Formula; Space group; Case; expt.; Functional; Remark; Result
NbPt2S2Te4; P3m1; (0001)-plane biaxial strain: -1%; -; PBE+D3(BJ); -; "unit-cell parameter a 3.757 Å; cell parameter along the c axis 16.50 Å; ρ 8.705 g/cm³; average distance from each atom to its closest neighbor 2.601 Å; shortest S nearest-neighbour distance 2.473 Å; longest S bond length in the first coordination shell 2.527 Å"
SnAs; Fm-3m; same cell size and shape as SnSb; -; optB86b-vdW; -; "density of states within about 0.2 eV of the Fermi energy 0.476 states/eV per atom; avg. Fermi velocity v_F 11.25 10⁵ m/s; polycrystalline shear modulus in the Voigt-Reuss-Hill approximation 22.10 GPa; Hill Young's modulus E_H 50.43 GPa; stiffness matrix element C11 54.52 GPa; stiffness matrix element C12 7.88 GPa"
WMoSb2I2; P-6m2; -; -; rev-vdW-DF2; -; ΔH_f 0.29 eV per atom
ordered W0.5Mo0.5Se2; -; isolated sheet; -; r2SCAN+SOC; -; lowest zone-centre optic mode frequency (negative when imaginary) 103.7 1/cm
Nb3AsP2; Cm; ordered Cm structure with 42% unlike-atom pairs; -; TPSS; doubtful: it includes the strain energy of another functional's geometry; ΔH_f -0.93 eV per atom
ordered Mg0.5Zn0.5O; P3m1; ordered P3m1 structure with 12% unlike-atom pairs; -; GGA-PBE; -; "ρ 4.119 g/cm³; average distance from each atom to its closest neighbor 1.995 Å; unit-cell parameter a 3.298 Å; cell parameter along the c axis 20.83 Å"
CdZn5STe5; P3m1; -; -; r²SCAN; -; "stiffness matrix element C13 29.10 GPa; stiffness matrix element C33 102.7 GPa; stiffness matrix element C44 18.31 GPa; Hill-averaged Poisson ratio 0.309; aggregate compressional wave velocity V_P 3.798 km/s; polycrystalline transverse sound velocity 1.997 km/s"
ZrWTe8; P422; -; -; MACE-MPA-0 (machine-learned potential); -; lowest zone-centre optic mode frequency (negative when imaginary) 63.72 1/cm
S; Pm-3m; -; S (Fddd): volume 26.15 Å³/atom (293 K, diffraction); GGA-PBE; -; volume 17.1 Å^3/atom
fcc Nb; -; -; Nb (Im-3m): volume 18.07 Å³/atom (diffraction); GGA-PBEsol; -; volume 18.3 Å^3/atom
SiO2; I-4; +0.75% biaxial strain in the (110) plane; unstrained SiO2 (P3221): volume 13.03 Å³/atom (diffraction); Tersoff (force field); -; volume 16.9 Å^3/atom
FeCoPtNi; Pmmm; -1.2% biaxial strain in the (010) plane; -; EAM (force field); -; "strain energy 1.449 meV per atom; direction-averaged in-plane stress σ_ip (positive for tension) -1.716 GPa"
GeSi4; R3m; +1% biaxial strain in the (10-10) plane; -; GFN1-xTB (tight binding); -; conduction-band effective mass 0.36 m_0
Mn2Co2N; Cmmm; +0.5% axial strain in the [100] direction; -; GGA-PBE; -; "density of states within about 0.2 eV of the Fermi energy 0.716 states/eV per atom; largest local spin magnetic moment μ_spin 2.507 μ_B; strain energy 0.157 meV per atom; σ_uniaxial (tensile > 0) 0.816 GPa"
LuB6; Pm-3m; -; -; BLYP; -; "density of states within about 0.2 eV of the Fermi energy 0.123 states/eV per atom; polycrystalline shear modulus in the Voigt-Reuss-Hill approximation 59.94 GPa; Hill Young's modulus E_H 160.6 GPa; stiffness matrix element C11 423.0 GPa; stiffness matrix element C12 38.38 GPa; stiffness matrix element C44 19.90 GPa"
LiMoPO5; Pnma; (100)-plane biaxial strain: +1%; -; LDA; -; net magnetic moment μ 0.20 μB per atom